Experiment gives unstrained MgGeO3 (R-3) a volume of 9.67 Å³/atom (diffraction). Within rigid-ion Morse (force field), magnesium metagermanate ilmenite (under uniaxial strain of +1.5% in the [112̄0] direction) is found to have a V/N of 10.0 Å^3/atom.

GaAl2B3N6 (Cm) (-3% uniaxial strain along [100]) was studied in SevenNet-0+D3(BJ) (machine-learned potential), where its strain energy equals 9.115 meV per atom and its uniaxial stress (tension positive) equals -12.01 GPa.

Experiment gives MoTe2 (P63/mmc) a highest zone-centre phonon of 290 cm⁻¹ (micro-Raman). α-molybdenum ditelluride was studied in DFT (LDA) (remark: without LO-TO splitting), where its ω_max(Γ) equals 295 cm-1.

Within MS2, LaAgO₂ (R3̄m) (in the LuAgO₂ lattice) is found to have a conduction-band effective mass of 0.46 m0.

CdZn₂O₃ (I4̄m2) (+1.5% (001) biaxial strain, out-of-plane dimension fixed) was studied in HSE06@PBE, where its calculated lowest direct bandgap equals 1.699 eV.

When RuB2 (Pmmn) is measured, the band gap is 0 eV (a metal, no gap). Within revPBE, ReB2-type ruthenium diboride is found to have a calculated energy band gap of 0.00 eV.

Experimentally, Li3Sb (Fm-3m) has a volume of 17.64 Å³/atom (diffraction). Within DFT-PBEsol, beta-lithium antimonide is found to have a V/N of 17.1 Å^3/atom.

In experiments on ZnSe (F-43m), the volume is 22.55 Å³/atom (diffraction). zinc selenide was studied in DFT-PBE, where its V/N equals 23.6 Å^3/atom.

ordered W₀.₇₅Mo₀.₂₅O₃ (I4mm) was studied in PET-OMAD-S (machine-learned potential), where its V/N equals 13.9 Å^3/atom.

Within PET-OMat-S (machine-learned potential), Ag₃Cu₃Sn₂ (Pmm2) is found to have a shear modulus (VRH average) of 16.85 GPa and an E_VRH of 47.42 GPa.

Al4TeSeS2 (Pm) was studied in DFT-PBEsol (remark: doubtful), where its conduction-band effective mass equals 0.49 m0.

When unstrained Cu2O (cuprite, Pn-3m) is measured, the highest zone-centre phonon is 605 cm⁻¹ (single crystal, infrared reflectance with Kramers-Kronig transformation). Within rigid-ion Morse (force field), Cu2O (Pn-3m) (+0.75% uniaxial strain along [001]) (remark: without LO-TO splitting) is found to have an ω_max(Γ) of 711 cm-1.

Within PBE+D3(BJ), Hf2Br3Cl3 (Cm) (-1% biaxial strain in the (001) plane) is found to have a V/N of 25.8 Å^3/atom.

Within LAK, Rb₂Ni₃S₄ (Fmmm) (under uniaxial strain of -0.75% in the [010] direction) is found to have a conduction-band effective mass of 1.07 m0.

AgCrSSe (R3m) was studied in PBEsol+U, where its net magnetic moment μ equals 0.75 μ_B/atom.

tungsten triselenide (P4/ncc) (-1.5% (001) biaxial strain, out-of-plane dimension fixed) was studied in r2SCAN+rVV10, where its hole effective mass mh* harmonically averaged over directions equals 1.561 m0.

NaLiI6O16 (P-4) was studied in DFT-r2SCAN (remark: doubtful), where its hole effective mass mh* harmonically averaged over directions equals 2.933 m0.

Within PBE+D3(BJ), Fe3SeTe2 (P4mm) is found to have an a-axis lattice constant of 3.564 angstrom, a lattice constant c of 18.23 angstrom, a ρ_calc of 7.196 g/cm^3, an average distance from each atom to its closest neighbor of 2.471 angstrom, a minimum first-shell coordination distance d_min of Te of 2.562 angstrom and a longest Te–neighbour distance in the first coordination sphere of 2.572 angstrom.

Within HSE06@PBE, a free-standing 2D crystal of PtSSe is found to have a calculated lowest direct bandgap of 2.408 eV.

In experiments on CoPd (alloy, Fm-3m), the ordered moment is 2 μB (for Co, neutron diffuse scattering). Within DFT (LDA), CoPd (P6̄m2) is found to have a N(E) within ~0.2 eV of EF of 1.069 states/eV per atom, an average vF of 3.264 10⁵ m/s, a spin polarization near the Fermi level of -73.59 % and a largest atomic spin magnetic moment of 1.830 μB.

Experimentally, W0.5Mo0.5Se2 (monolayer, P63/mmc) has an optical gap of 1.65 eV (monolayer, 12 K, photoluminescence). ordered W₀.₅Mo₀.₅Se₂ (P6̄m2) (biaxially strained by +1.5% in the (0001) plane) was studied in PBE0, where its calculated energy band gap equals 1.92 eV.

CuAl₃ (P3̄m1) was studied in DFT-PBE, where its N(E) within ~0.2 eV of EF equals 0.344 states/eV per atom, its average vF equals 9.984 10⁵ m/s, its shear modulus (VRH average) equals 35.68 GPa, its E_VRH equals 94.87 GPa, its elastic stiffness constant C11 equals 136.4 GPa and its elastic stiffness constant C12 equals 67.01 GPa.

Measurements on LuS (Fm-3m) find a formation enthalpy of -416.6 kJ/mol, or -2.159 eV/atom (powder, 298 K, Knudsen effusion mass spectrometry with Gibbs-Duhem integration). Within DFT-r2SCAN, LuS (P63/mmc) is found to have a ΔHf of -2.03 eV/atom.

Ba₂RhCrO₅ (Fmmm) was studied in DFT-r2SCAN, where its largest atomic spin magnetic moment equals 2.790 μB.

Within DFT-r2SCAN, Ti2ZrMoSi4 (Pm) (-3% uniaxial strain along [001]) is found to have a N(E) within ~0.2 eV of EF of 0.515 states/eV per atom.

ordered Ga₀.₅Al₁.₅O₃ (Cm) was studied in DFT-PBE, where its ΔHf equals -2.55 eV/atom.

Within DFT-PBEsol, Sr₂PbTiO₆ (I4/m) is found to have a V/N of 13.1 Å^3/atom.

A free-standing 2D crystal of MoSSe (biaxial in-plane strain ε = +1.5%) was studied in HSE06@PBE, where its calculated energy band gap equals 1.77 eV.

In2PbHfO4 (P-3m1) was studied in RPBE, where its N(E) within ~0.2 eV of EF equals 0.272 states/eV per atom.

Co₃Ni₂Si₁₀ (C2/m) was studied in DFT (LDA), where its ΔHf equals -0.59 eV/atom.

Within SevenNet-0 (machine-learned potential), CaAgGaSb2 (P3m1) is found to have a V/N of 27.8 Å^3/atom.

Within LAK, PbSrTi₂O₆ (P4/mmm) is found to have a calculated lowest direct bandgap of 2.561 eV.